Computed values

PdNi3Si4 [Pm] (+1.5% biaxial strain in the (001) plane) was studied in GGA-PBEsol, where its lattice constant a equals 5.327 Å, its lattice constant b equals 3.401 Å, its lattice constant c equals 5.617 Å, its density equals 6.444 g/cm³, its mean distance to the nearest neighbour equals 2.306 Å and its shortest distance from Ni to its first shell of neighbours equals 2.247 Å.
Ti4In2BO [P-3m1] was studied in GGA-PBEsol, where its density of states at the Fermi level equals 0.566 states/eV per atom.
CrO3 [Ama2] was studied in GGA-PBE (remark: doubtful), where its electron effective mass equals 6.14 electron masses.
When unstrained Ge (Fd-3m) is measured, the volume is 22.63 Å³/atom (diffraction). Within GGA-PBE, hexagonal-diamond germanium (-3% biaxial strain in the (0001) plane) is found to have a volume of 22.8 Å³ per atom.